Computed values

Crystal & Space group & System & lab value & Method & Remark & Result \\
\hline
L12 Ag$_{3}$Mg & - & - & a = 4.109 Å (diffraction) & GGA-PBE & - & ρ 8.018 g/cc; mean nearest-neighbor separation 2.942 Å; unit cell dimension a 4.161 Å; mean distance between the magnesium site and the 12 closest atoms 2.942 Å \\
trigonal NbSiC$_{2}$ & P3m1, no. 156 & - & - & GGA-PBEsol & - & ΔH$_{f}$ 0.1 eV per atom \\
monoclinic HfZrCl$_{8}$ & P2, no. 3 & under biaxial strain of +0.75% in the (001) plane & - & LDA & - & calculated energy gap 3.4 eV \\
TiSnSe4 & - & sheet & - & GGA-PBE & - & work function Φ 5.7 eV \\
bcc Tl & - & - & volume 29.25 Å³/atom (diffraction) & GGA-PBEsol & - & average volume per atom 29 Å3/atom \\
trigonal TiO$_{2}$ & P3$_{2}$21, no. 154 & under biaxial strain of -0.8% in the (0001) plane & unstrained TiO2 (anatase, I41/amd): smallest direct gap 3.5 eV & PBE0 & - & calculated lowest direct band-gap energy E$_{dir}$ 5.917 eV \\
rhombohedral SnSiGe$_{2}$ & R3m, no. 160 & - & - & LDA+SOC & doubtful & density of electronic states g(E) within roughly 0.2 eV on either side of the Fermi level 0.055 states/eV per atom \\
SrCaHf2O6 & P4/mmm & - & - & GGA-PBE & without LO-TO splitting & highest optical phonon frequency at Γ 801 1/cm \\
cubic SrBaTi$_{2}$O$_{6}$ & Fm-3m, no. 225 & - & SrBaTi2O6 (alloy, Pm-3m): smallest direct gap 3.96 eV (film, optical transmittance) & LDA & - & calculated lowest direct band-gap energy E$_{dir}$ 1.706 eV \\
1T-SnSe$_{2}$ & - & - & smallest direct gap 1.97 eV (CdI2 type, single crystal, 77 K, allowed direct transitions, optical absorption edge) & rev-vdW-DF2 & - & calculated lowest direct band-gap energy E$_{dir}$ 0.430 eV \\
trigonal TaSbI & P3m1, no. 156 & lattice parameters set to TaAsI values & - & PBE+D3(BJ) & - & density of electronic states g(E) within roughly 0.2 eV on either side of the Fermi level 0.628 states/eV per atom; avg. Fermi velocity v$_{F}$ 4.814 10⁵ m/s \\
TiRhCu2Al8 & P422 & - & - & rSCAN & - & density of electronic states g(E) within roughly 0.4 eV on either side of the Fermi level 0.452 states/eV per atom \\
monoclinic SnSi$_{4}$C$_{2}$Ge$_{3}$ & Cm, no. 8 & under biaxial strain of +1% in the (001) plane & - & PBE+D3 & - & density of electronic states g(E) within roughly 0.2 eV on either side of the Fermi level 0.051 states/eV per atom \\
Ag6CSe & P-6m2 & - & - & LAK & - & density of electronic states g(E) within roughly 0.2 eV on either side of the Fermi level 0.228 states/eV per atom \\
monoclinic Al$_{5}$BN$_{3}$As$_{3}$ & Cm, no. 8 & P = 3 GPa & - & PET-OMat-S (machine-learned potential) & - & average volume per atom 14 Å3/atom \\
rhombohedral Al$_{3}$GaO$_{6}$ & R3, no. 146 & P = 12 GPa & - & PET-OMAD-S+D3(BJ) (machine-learned potential) & - & average volume per atom 8 Å3/atom \\